Calculated properties

[DFT (PBE)] TaNb2CN2 [#156], Cl_C, 1-in-4 replacement (remark: doubtful): near-Fermi-level density of states (DOS, window half-width ≈ 0.4 eV) = 0.200 states/eV per atom
[HSE06@PBE] vacancy-ordered double perovskite Rb2SnCl6, Bi_Sn, 1-in-4 replacement: calculated widest band gap in the vicinity of the Fermi level = 2.357 eV, calculated gap between the highest occupied and lowest unoccupied levels = 0.754 eV, net magnetic moment of the simulation cell (spin only) = 1 μB, largest local spin magnetic moment μ_spin = 0.140 μB [experimental value: undoped Rb2SnCl6 (Fm-3m): optical gap = 4.42 eV (powder, diffuse reflectance)]